First-principles data

When In3Y4Fe2 (P2/m) is calculated with GGA-PBEsol, the DOS near E_F (about ±0.2 eV) is 0.744 states/eV per atom, the electron spin polarization in an energy window around E_F is -15.01 %, the shear modulus (VRH average) is 33.14 GPa, the Young's modulus (Voigt–Reuss–Hill average) is 85.40 GPa, the maximum atom-resolved spin moment is 1.594 μ_B and the Poisson's ratio from the Hill-averaged bulk and shear moduli is 0.288.
We ran PET-MAD-S 1.6 (machine-learned potential) on NbV2Si (Ama2) and found that its bulk elastic modulus is 173 GPa.
When Hf2CoCu3Al2 (P3m1) is calculated with MACE-MPA-0 (machine-learned potential) (remark: without LO-TO splitting), the highest phonon wavenumber at q = 0 (without LO–TO splitting) is 325 cm⁻¹.
We ran GGA-PBEsol on Y2Hg2In (P4/mbm) and found that its volume per atom is 25 A^3/atom.
When C6H6S6 (P2_1/c) (at 1.5 GPa) is calculated with HSE06+D3, the cell length a is 7.890 Å, the b is 5.936 Å, the c-axis lattice parameter is 9.893 Å, the density is 1.982 g/cm^3, the mean NN distance is 1.309 Å and the minimum distance from C to its nearest neighbors is 1.083 Å. In the lab, C6H6S6 (P21/c) shows a = 8.111, b = 6.146, c = 10.242 Å (293 K, X-ray diffraction, on the paper's own axes).
We ran rVV10 on Ta2SnS6 (P-1) and found that its formation energy from the elements is -0.9 eV atom⁻¹.
When Na3RuF7 (Cm) is calculated with revPBE0, the maximum atom-resolved spin moment is 1.393 μ_B.
We ran r²SCAN on Zr2Ti2Si3GeTe4 (C2) and found that its theoretical E_gap is 0.0 eV.
We ran r²SCAN on La2Li3AlPb4 (P-4m2) and found that its volume per atom is 25 A^3/atom.
When hexagonal diamond (C) is calculated with GFN1-xTB (tight binding), the shear modulus (VRH average) is 513.4 GPa, the Young's modulus (Voigt–Reuss–Hill average) is 1164 GPa, the elastic stiffness constant C11 is 1258 GPa, the elastic stiffness constant C12 is 215.1 GPa, the elastic stiffness constant C13 is 94.79 GPa and the elastic stiffness constant C33 is 1437 GPa. In experiments on C (diamond, Fd-3m), the shear modulus is 535.7 GPa and the Young's modulus is 1000 GPa.
We ran r²SCAN on CoFeBi2O8 (Cmmm) (remark: doubtful: the run may have ended in a false, metastable or unconverged electronic or spin state) and found that its volume per atom is 12 A^3/atom.
We ran HSE on Pb3ZrTi2O9 (Cmmm) (at 6 GPa) and found that its theoretical E_gap is 3.2 eV.
When V2Cr2Al5 (Immm) is calculated with rVV10, the DOS near E_F (about ±0.2 eV) is 0.815 states/eV per atom, the electron spin polarization in an energy window around E_F is 1.99 % and the maximum atom-resolved spin moment is 1.142 μ_B.
When Ta4AuC2As (P-6m2) (-0.8% biaxial strain in the (0001) plane) is calculated with GGA-PBEsol, the DOS near E_F (about ±0.2 eV) is 0.415 states/eV per atom, the elastic strain energy is 1.732 meV atom⁻¹ and the mean in-plane normal stress in the tension-positive convention is -1.940 GPa.
When Sc4InGaN2 (P-6m2) is calculated with r²SCAN (remark: without LO-TO splitting), the highest phonon wavenumber at q = 0 (without LO–TO splitting) is 460 cm⁻¹.
When GeIn4STe6 (P-3m1) is calculated with rev-vdW-DF2, the volume per atom is 29 A^3/atom.
When Ir3Ni (P4/mmm) (on the lattice of Pt3Ni) is calculated with MS-B86bl, the DOS near E_F (about ±0.2 eV) is 1.123 states/eV per atom and the mean magnitude of the group velocity on the Fermi surface is 4.101 10⁵ m/s.
We ran GGA-PBEsol on IrPd3 (Pm-3m) and found that its isotropic aggregate V_P is 5.071 km s⁻¹, its v_t (polycrystal) is 2.567 km s⁻¹ and its Debye temperature Θ_D from the average sound velocity is 352.4 K.
We ran PBE0 on CuAu-ordered CuInS2 (P-4m2) and found that its theoretical direct gap E_g,dir is 1.285 eV and its median energy of optical excitations is 6.021 eV. When CuInS2 (I-42d) is measured, the band gap is 1.5 eV (optical absorption and thermoreflectance).
We ran GGA-PBEsol on HfSn2 (P6_422) and found that its volume per atom is 22 A^3/atom.
We ran GGA-PBEsol on In2BiTe (P4/mmm) and found that its DOS near E_F (about ±0.2 eV) is 0.381 states/eV per atom, its mean magnitude of the group velocity on the Fermi surface is 9.557 10⁵ m/s, its shear modulus (VRH average) is 22.63 GPa, its Young's modulus (Voigt–Reuss–Hill average) is 58.92 GPa, its elastic stiffness constant C11 is 74.09 GPa and its elastic stiffness constant C12 is 57.68 GPa.
When SnGe12C3 (Pm) is calculated with GFN1-xTB (tight binding) (remark: without LO-TO splitting), the highest phonon wavenumber at q = 0 (without LO–TO splitting) is 511 cm⁻¹.
We ran r²SCAN on Zn2SiO4-V and found that its volume per atom is 10 A^3/atom. In experiments on Zn2SiO4 (Imma), the volume is 9.90 Å³/atom (diffraction).
When MgZn8 (I4/mmm) is calculated with r²SCAN, the volume per atom is 15 A^3/atom.
We ran SevenNet-0 (machine-learned potential) on KPbTa2O6 (Fm-3m) (-1% uniaxial strain along [110]) and found that its elastic strain energy is 0.793 meV atom⁻¹ and its σ (uniaxial, tension positive) is -1.884 GPa.
We ran r2SCAN+rVV10 on PtSe5SF2 (P1) and found that its volume per atom is 22 A^3/atom.
When CaAuBi (P4/nmm) is calculated with HSE (remark: doubtful: it includes the strain energy of another functional's geometry), the formation energy from the elements is -0.7 eV atom⁻¹.
When Ba3Mg2Cu2As4 (P-3m1) is calculated with B1WC, the theoretical direct gap E_g,dir is 1.309 eV.
We ran N12 on Ca2AuP (R3m) and found that its lowest Γ-point phonon frequency excluding acoustic modes (imaginary reported as negative) is 69.10 cm⁻¹.
When Be2HgZnSeTe3 (Pmm2) is calculated with PET-OMat-S (machine-learned potential), the bulk elastic modulus is 49 GPa.
We ran LDA on B2 FeRh (Pm-3m) and found that its DOS near E_F (about ±0.2 eV) is 1.296 states/eV per atom, its mean magnitude of the group velocity on the Fermi surface is 2.930 10⁵ m/s, its electron spin polarization in an energy window around E_F is -52.80 %, its shear modulus (VRH average) is 77.84 GPa, its Young's modulus (Voigt–Reuss–Hill average) is 208.7 GPa and its elastic stiffness constant C11 is 271.4 GPa. When FeRh (Pm-3m) is measured, the Young's modulus is 170 GPa (measured Young's modulus).
We ran PET-OMat-S (machine-learned potential) on Ru4Co4Si3Ge (Pm) and found that its bulk elastic modulus is 217 GPa.